## SiTe [Cmc21], sheet, 3 layers
HISS+SOC results
calculated direct band gap: 1.365 eV

## PPdSc [Pnma, orthorhombic], (001)-oriented surface, film thickness 7.4 Å
r2SCAN results
surface energy per unit area: 1.9 J m⁻²

## FePt5Zn4 [P4/mmm, tetragonal], (110)-oriented surface, film thickness 4.0 Å
r2SCAN results
surface energy per unit area: 1.8 J m⁻²

## LaSe3Yb [Cmcm, orthorhombic]
SOGGA results
volume per atom: 26 Å3/atom
experiment: volume = 26.41 Å³/atom (diffraction)

## In2Se [Cmcm, orthorhombic]
PBEsol results
ΔH_f: -0.3 eV/atom

## AlCa3Mg2 [P2/m, monoclinic], neutral Mg-on-Al antisite defect, vs. pure elements, 48 atoms/cell
r²SCAN+D3(BJ)-ATM results
remark: doubtful: it includes the strain energy of another functional's geometry
energy of formation: 0.2 eV

## CaGa4Pd2Si2Sr [C2, monoclinic]
AM05 results
remark: doubtful: it includes the strain energy of another functional's geometry
ΔH_f: -0.6 eV/atom

## Bi2SnY4 [I-42d, tetragonal], neutral Y self-interstitial, vs. pure elements, 28 atoms/cell
HSE06 results
remark: doubtful: it includes the strain energy of another functional's geometry
energy of formation: 3.2 eV

## Li3AcBi2 [P-3m1], (11-20) surface, 9.5 Å film
PBEsol results
electron affinity χ: 3.1 eV

## HfSiTi [Pnma, orthorhombic], (010)-oriented surface, film thickness 7.3 Å
PBEsol results
surface energy per unit area: 2.4 J m⁻²

## CaO2 [C2/c, monoclinic], (010)-oriented surface, film thickness 8.9 Å
MACE-MPA-0 (machine-learned potential) results
surface energy per unit area: 1.5 J m⁻²

## scheelite-type AsO4Pr
PET-OMat-S (machine-learned potential) results
volume per atom: 13 Å3/atom